DFT results

1. ScZrCu2 (Pm): DFT (PBEsol) energy of formation -0.19 eV per atom
2. AgCuSnSe3 (Cm), +1.5% [100] uniaxial strain: MACE-MPA-0 (machine-learned potential) energy relative to the unstrained cell 0.900 meV/atom, uniaxial stress, positive in tension 0.737 GPa
3. In3AlO6 (R3): MACE-MPA-0 (machine-learned potential) shear modulus (Hill average) 75.54 GPa, Young's modulus (Hill average) 196.6 GPa, elastic constant C11 295.7 GPa, elastic constant C12 138.7 GPa, elastic constant C13 100.5 GPa, elastic constant C33 234.3 GPa
4. Pb5Se2Te3 (C2/m), -0.5% biaxial strain in the (001) plane: MACE-MPA-0 (machine-learned potential) volume 33.2 Å³ per atom
5. α-FeSO4 (Cmcm), +2.4% uniaxial strain along [100], other dimensions held: MACE-MPA-0 (machine-learned potential) energy relative to the unstrained cell 3.025 meV/atom, uniaxial stress, positive in tension 3.233 GPa
6. ScYAl2O6 (R3): MACE-MPA-0 (machine-learned potential) (remark: without LO-TO splitting) top optical phonon 720 cm⁻¹
7. ZnCdO2 (P4/mmm): r2SCAN meta-GGA volume 11.6 Å³ per atom
8. TiBiAl2O6 (P4/mmm): r2SCAN meta-GGA density of states within about 0.2 eV of the Fermi level 0.135 states/eV per atom, spin polarisation near the Fermi level 100 %, largest spin moment on one atom 1.069 μB
9. Mg4GeHfO8 (P3m1): r2SCAN meta-GGA theoretical smallest direct gap 4.141 eV
10. CsCl-type TiRh: DFT (PBE) volume 15.0 Å³ per atom [observed: TiRh (P4/mmm): volume = 14.60 Å³/atom (diffraction)]
11. In2SeS (R3m): DFT-LDA elastic constant C33 50.24 GPa, elastic constant C44 14.96 GPa, Poisson's ratio (Hill average) 0.287
12. TaVO5 (Pm): DFT (PBEsol) volume 12.3 Å³ per atom [observed: TaVO5 (Pnma): volume = 16.19 Å³/atom (diffraction)]
13. La2GaInO6 (R-3): TPSS mean electron mass 0.54 electron masses
14. CeOSe (F-43m): SevenNet-0 (machine-learned potential) volume 20.6 Å³ per atom
15. AgYS2 (R-3m): DFT (PBEsol) volume 20.3 Å³ per atom
16. ThGd (Pm-3m): PBEsol+U (remark: not the ground state) volume 30.9 Å³ per atom
17. PbGeP2 (P3m1): RPBE+D3 (remark: doubtful: the gap is so narrow that the bands may be inverted) mean electron mass 0.12 electron masses
18. Y2InGaO6 (P-3m1): mBJ mean electron mass 0.40 electron masses
19. Sc3InO6 (R3), -2.4% uniaxial strain along [0001]: DFT (PBE) lattice constant a 5.451 Å, lattice constant c 14.16 Å, density 4.727 g/cm³, mean distance to the nearest neighbour 2.084 Å, shortest distance from O to its first shell of neighbours 2.076 Å, longest distance from O to its first shell of neighbours 2.297 Å
20. AgCu3O2 (R-3m): DFT (PBEsol) volume 13.8 Å³ per atom
21. Sr2ZrTiO6 (P4/mmm): MACE-MPA-0 (machine-learned potential) volume 13.5 Å³ per atom
22. GaAlP2 (R3m): GFN1-xTB (tight binding) elastic constant C44 30.33 GPa
23. Cd2AsCl (P3m1), (0001) in-plane biaxial strain of -1.2%: DFT (PBE) energy relative to the unstrained cell 2.382 meV/atom, mean in-plane stress, positive in tension -0.940 GPa
24. TiNbO4 (R-3m): DFT-LDA density of states within about 0.2 eV of the Fermi level 0.706 states/eV per atom, spin polarisation near the Fermi level 66.70 %, largest spin moment on one atom 0.459 μB